First-principles data

compound & space group & system & theory & remark & result & expt. \\
\hline
MgCdZn4O6 & P3m1 & neutral Zn vacancy (site 3 of 4), 36-atom cell & DFT-r2SCAN & doubtful: the moment doesn't fit the electron count, so bands are partly filled on this k-mesh & total magnetization of the cell 1.505 Bohr magnetons; largest single-site spin moment (m$_{max}$) 0.284 Bohr magnetons & - \\
Al4 As2 P1 Sb1 & No. 111 & Si at the P position ($\mathrm{Si_{P}}$), 1 out of 8 & DFT-r2SCAN & - & a 5.754 Å; cell length c 5.770 Å; average bond length at the dopant site (4 nearest neighbors) 2.451 Å; volumetric strain based on volume per atom 0.384 % & - \\
Ni$_{6}$CuAu$_{5}$ intermetallic & No. 25 & - & DFT-PBEsol & - & formation energy from the elements 0.25 eV per atom & - \\
delta-hafnium(III) nitride & - & - & DFT-r2SCAN & - & volume per atom 11.6 Å³ per atom & volume = 11.53 Å³/atom (diffraction) \\